A 2D form of ScSbSeTe2 was studied in DFT (r2SCAN) (remark: doubtful), where its ionization potential (IP) equals 5.33 eV.
Within r2SCAN+rVV10, a 2D form of BiSb5Te9 (No. 8) (2 layers thick) is found to have an ionization potential (IP) of 4.96 eV.
Within DFT (PBEsol), a (100)-oriented surface of In3PAsSb (No. 44) (6.5 Å thick film) is found to have an ionization potential (IP) of 4.69 eV.
Within HSE06@PBE, a sheet of WMoO6 (Pm) (1 layer) (remark: doubtful) is found to have an ionization potential (IP) of 9.31 eV.
A 2D form of NiClI (No. 160) (1 layer thick) was studied in hybrid DFT (HSE06) (remark: doubtful), where its ionization potential (IP) equals 5.75 eV.
A (11-20)-oriented surface of Hg2SeTe (No. 160) (11.2 Å thick film) was studied in DFT (PBEsol), where its ionization potential (IP) equals 5.02 eV.
A 2D form of β-GaS (1 layer thick) was studied in PBE+D3(BJ), where its ionization potential (IP) equals 6.32 eV. As measured, GaS (P63/mmc) has an ionisation energy of 6.5 eV (ultraviolet photoemission in ultrahigh vacuum).
The (11-20) surface of SnGe3 (R3m) (8.5 Å film, hydrogen-capped) was studied in DFT-LDA, where its ionization potential (IP) equals 4.63 eV.